Computed values

Ba3MgO [Pm-3m] (+1% biaxial strain in the (001) plane) was studied in HSE06 (remark: without LO-TO splitting), where its highest Γ-point phonon frequency equals 148 cm⁻¹.
Within PBEsol, CdSe [Fm-3m] (remark: without LO-TO splitting) is found to have a highest Γ-point phonon frequency of 100 cm⁻¹. In experiments on CdSe (P63mc), the zone-centre TO phonon is 165 cm⁻¹.
Within PBEsol, CaHg2Sb2 [P-3m1, No. 164] (remark: without LO-TO splitting) is found to have a highest Γ-point phonon frequency of 143 cm⁻¹.
Within PBEsol, S4TaTl3 [I-43m, No. 217] (remark: without LO-TO splitting) is found to have a highest Γ-point phonon frequency of 421 cm⁻¹.
Within PBEsol, Au2CuNiSn2 [Immm, No. 71] (+1.5% [001] uniaxial strain) (remark: without LO-TO splitting) is found to have a highest Γ-point phonon frequency of 190 cm⁻¹.
Al8As5Sb3 [R3m, No. 160] was studied in PBEsol (remark: without LO-TO splitting), where its highest Γ-point phonon frequency equals 373 cm⁻¹.
Within PET-OMat-S (machine-learned potential), L12 AgPt3 (-0.8% [001] uniaxial strain) (remark: without LO-TO splitting) is found to have a highest Γ-point phonon frequency of 188 cm⁻¹.
Within PBEsol, F6MoSr [P312, No. 149] (remark: without LO-TO splitting) is found to have a highest Γ-point phonon frequency of 610 cm⁻¹.
Within PET-OMat-S (machine-learned potential), BaCd4La [F-43m] (remark: without LO-TO splitting) is found to have a highest Γ-point phonon frequency of 132 cm⁻¹.
GaAlSSe2 [Cc] (-4.5% biaxial strain in the (001) plane) was studied in PET-MAD-S 1.6 (machine-learned potential) (remark: without LO-TO splitting), where its highest Γ-point phonon frequency equals 502 cm⁻¹.
Within r²SCAN, Ag2AuSn2 [P3m1, No. 156] (external pressure of 3 GPa) (remark: doubtful: the cells may differ in a second way, such as a distortion that only some of them made, so their differences needn't come from the stated change; without LO-TO splitting) is found to have a highest Γ-point phonon frequency of 157 cm⁻¹.
Within LDA, MoBr6 [P-31m] (at 1.5 GPa) (remark: without LO-TO splitting) is found to have a highest Γ-point phonon frequency of 241 cm⁻¹.
rhombohedral Al4C3 (+3.6% [0001]/[11-20] shear strain) was studied in PBEsol (remark: without LO-TO splitting), where its highest Γ-point phonon frequency equals 857 cm⁻¹. Measurements on Al4C3 (R-3m) find a highest zone-centre phonon of 864 cm⁻¹ (the highest of six Raman-active modes, at room temperature, by Raman spectroscopy, on a powder).
Cd2Ag3 [Immm] was studied in r²SCAN (remark: without LO-TO splitting), where its highest Γ-point phonon frequency equals 141 cm⁻¹.
Cd4S3Te [Cm] was studied in PET-OMAD-S (machine-learned potential) (remark: without LO-TO splitting), where its highest Γ-point phonon frequency equals 278 cm⁻¹.
beta1-Cu3Al [Fm-3m] (+2% uniaxial strain along [001], other dimensions held) was studied in HSE06 (remark: without LO-TO splitting), where its highest Γ-point phonon frequency equals 271 cm⁻¹.
KBrF2 [P63/mmc] was studied in LDA (remark: without LO-TO splitting), where its highest Γ-point phonon frequency equals 532 cm⁻¹.
PtS6SnZr [P3m1, No. 156] (+1.5% [1-100]/[0001] shear strain) was studied in r²SCAN+D3(BJ) (remark: without LO-TO splitting), where its highest Γ-point phonon frequency equals 368 cm⁻¹.
Within r²SCAN, CNNb2Ta2 [P3m1, No. 156] ((0001) plane strained biaxially by -1%) (remark: without LO-TO splitting) is found to have a highest Γ-point phonon frequency of 647 cm⁻¹.
AgBr6Ca2Li [R3, No. 146] (+4.5% [1-100] uniaxial strain) was studied in PET-OMat-S (machine-learned potential) (remark: without LO-TO splitting), where its highest Γ-point phonon frequency equals 219 cm⁻¹.
Within r²SCAN+rVV10, SnTe6Ti2 [C2/m, No. 12] (remark: without LO-TO splitting) is found to have a highest Γ-point phonon frequency of 249 cm⁻¹.
Sr2CAs2ClBr [Cm] (-0.5% uniaxial strain along [010]) was studied in HSE06 (remark: without LO-TO splitting), where its highest Γ-point phonon frequency equals 1117 cm⁻¹.
Se3Sr4Te [Pmmm, No. 47] was studied in r²SCAN+D3(BJ) (remark: without LO-TO splitting), where its highest Γ-point phonon frequency equals 171 cm⁻¹.
PbSnO3 [Cmcm] was studied in HISS (remark: without LO-TO splitting), where its highest Γ-point phonon frequency equals 678 cm⁻¹.